DFT results

Crystal, Space group, Case, Method, Remark, Calculated bandgap energy [eV], measured
alpha-PbO2-type SnO2, Pbcn, +5.4% shear strain between [010] and [100], r²SCAN+D3(BJ)-ATM, -, 2.04, "SnO2 (Pbcn): band gap = 3.74 eV (film, optical transmission)"
Ni2CuGa, No. 123, [110]–[001] shear strain: +6.75%, HSEsol, -, 0.00, -
Cu2CdGeS4, No. 82, cell parameters taken from Cu2ZnGeS4, DFT-r2SCAN, -, 1.06, "unstrained Cu2CdGeS4 (orthorhombic wurtzite-like, Pmn21): band gap = 2.05 eV (quoted from earlier experiment)"
SrCaHgF6, No. 44, -, DD-PBE0, -, 7.54, -
B20 RuSi, -, +1% axial strain in the [110] direction, DFT-HSE06, -, 0.71, unstrained RuSi (P213): band gap = 0.26 eV (electrical transport)
Zn3S2Se, No. 156, "+3% biaxial strain parallel to (0001), zero out-of-plane strain", DFT-PBEsol, -, 1.34, -
BaNbP2O8, C2/m, -, DFT (LDA), "doubtful: a missing or small moment may come from starting with too little spin, or none", 0.00, -
CdSnPAs, No. 24, (100)-plane biaxial strain: +2%, DFT-HSE06, -, 0.56, -
YHBrI, No. 186, -, HSE06+D3, -, 4.09, -
LaLu2In3, No. 123, -, DFT-HSE06, -, 0.00, -
HfTa2Ti3N6, No. 187, -, DFT-HSE06, -, 0.00, -
GaSi2HS, No. 156, -, PBE0, -, 2.63, -
MgTe, No. 160, under 2 GPa, DFT-HSE06, -, 3.52, MgTe (phase not stated) at ambient pressure: band gap = 3.6 eV
CaBeSe2, No. 122, -, r²SCANh, -, 3.37, -
HfS2, No. 166, under 1 GPa, rev-vdW-DF2, -, 0.71, "HfS2 (P-3m1) at ambient pressure: band gap = 2.06 eV (20 K, transmittance and thermoreflectance)"
MgIn2SnAs4, I-42m, -, rMGGAC, "doubtful: the run may have ended in a false, metastable or unconverged electronic or spin state", 1.46, -
In2Ga2AlAs5, No. 44, -, DFT-HSE06, -, 1.08, -
MgZn2SSe2, Imm2, -, PBE0, -, 3.55, -
Cs2PtF6, No. 225, -, DFT-r2SCAN, -, 3.20, -
SrH2PbO2BrCl, No. 8, +2% axial strain in the [100] direction, DFT (LDA), -, 3.06, -
Y2ZnSnN4, Pm, -, DFT-PBEsol, -, 0.16, -
Ca2Mg3Ga, No. 166, -, rMS-RPBEl, -, 0.00, -
As2S2Se, No. 160, -, M08-SO, -, 3.14, "As2S2Se (amorphous): optical gap = 1.79 eV (298 K, glass; edge at 15% transmission, 0.178 cm thick (absorption about 8 cm-1), optical transmission)"
Sr3PbO4, No. 38, -, DFT-r2SCAN, -, 2.22, -